{"formula": "MnP-type NiSi", "sg": "Pnma", "case": "-3% biaxial strain in the (010) plane", "xc": "GGA-PBEsol", "mean atomic volume [Å^3/atom]": 12, "experiment": "unstrained NiSi (Pnma): volume 12.15 Å³/atom (diffraction)"}
{"formula": "CuPt-ordered Ga₀.₅Al₀.₅As", "xc": "PET-OMAD-S+D3(BJ) (machine-learned potential)", "mean atomic volume [Å^3/atom]": 22}
{"formula": "WHfS4", "sg": "P-6m2", "xc": "PBE+D3(BJ)", "mean atomic volume [Å^3/atom]": 19}
{"formula": "TiCo2Al", "sg": "P4/mmm", "xc": "GGA-PBEsol", "mean atomic volume [Å^3/atom]": 12}
{"formula": "rhombohedral ordered InP₀.₅Sb₀.₅", "sg": "R3m, #160", "case": "ε_[0001] = +1.5%, uniaxial", "xc": "GGA-PBEsol", "mean atomic volume [Å^3/atom]": 30}
{"formula": "cubic ordered Sn₀.₇₅Si₀.₂₅C", "sg": "P4̄3m, #215", "case": "-1.6% (001) biaxial strain", "xc": "PBE+D3", "mean atomic volume [Å^3/atom]": 14}
{"formula": "monoclinic TiSn₃S₄Se₄", "sg": "C2/m, #12", "xc": "GGA-PBEsol", "mean atomic volume [Å^3/atom]": 24}
{"formula": "w-BN", "sg": "P63mc", "case": "+0.8% biaxial strain in the (10-10) plane", "xc": "r2SCAN+D3(BJ)-ATM", "mean atomic volume [Å^3/atom]": 6, "experiment": "unstrained BN (F-43m): volume 5.91 Å³/atom (diffraction)"}
{"formula": "orthorhombic SrSnO₃", "sg": "Imma, #74", "case": "+1.5% (001) biaxial strain", "xc": "PBE+D3(BJ)", "mean atomic volume [Å^3/atom]": 14, "experiment": "unstrained SrSnO3 (Pnma): volume 13.13 Å³/atom (diffraction)"}
{"formula": "tetragonal NiHgGe₄", "sg": "P4/mmm, #123", "case": "at p = 6 GPa", "xc": "GGA-PBEsol", "mean atomic volume [Å^3/atom]": 18}
{"formula": "Ga2AlP2Sb", "sg": "P3m1", "xc": "LDA", "mean atomic volume [Å^3/atom]": 23}
{"formula": "trigonal SnPb₅Si₂", "sg": "P3m1, #156", "case": "at p = 1.5 GPa", "xc": "PET-MAD-S 1.6 (machine-learned potential)", "mean atomic volume [Å^3/atom]": 34}
{"formula": "tsumoite (BiTe)", "xc": "PBE+D3(BJ)", "mean atomic volume [Å^3/atom]": 34, "experiment": "volume 33.94 Å³/atom (diffraction)"}
{"formula": "orthorhombic BiSbS₃", "sg": "Immm, #71", "case": "at p = 2 GPa", "xc": "r2SCAN+D3(BJ)", "mean atomic volume [Å^3/atom]": 23}
{"formula": "rhombohedral ordered CdSe₀.₅Te₀.₅", "sg": "R3m, #160", "case": "+1% (0001) biaxial strain", "xc": "GGA-PBE", "mean atomic volume [Å^3/atom]": 33}
{"formula": "trigonal TaMo₂N₃", "sg": "P3̄m1, #164", "xc": "GGA-PBEsol", "mean atomic volume [Å^3/atom]": 10}
{"formula": "monoclinic Hf₅ZrN₆", "sg": "P2/m, #10", "xc": "GGA-PBEsol", "mean atomic volume [Å^3/atom]": 11}
{"formula": "C15 TaCo2", "sg": "Fd-3m", "xc": "CHGNet 0.3.0 (machine-learned potential)", "mean atomic volume [Å^3/atom]": 13, "experiment": "volume 12.59 Å³/atom (diffraction)"}
{"formula": "monoclinic Ti₂IrPtSi₄", "sg": "Pm, #6", "xc": "GGA-PBEsol", "mean atomic volume [Å^3/atom]": 14}
{"formula": "tetragonal Zn₃Se₂", "sg": "P4mm, #99", "xc": "PET-OMat-S (machine-learned potential)", "mean atomic volume [Å^3/atom]": 31}
{"formula": "PdNi3Ag2Sn2", "sg": "Pm", "xc": "SevenNet-0 (machine-learned potential)", "mean atomic volume [Å^3/atom]": 16}
{"formula": "orthorhombic K₂EuZnSb₂", "sg": "Pmc2₁, #26", "xc": "PBE+U", "mean atomic volume [Å^3/atom]": 33}
{"formula": "WP", "sg": "P-6m2", "case": "at 10 GPa", "xc": "PET-OMat-S (machine-learned potential)", "mean atomic volume [Å^3/atom]": 14, "experiment": "WP (Pnma) at ambient pressure: volume 14.39 Å³/atom (diffraction)"}
{"formula": "Sn2CGe", "sg": "P3m1", "xc": "AM05", "mean atomic volume [Å^3/atom]": 22}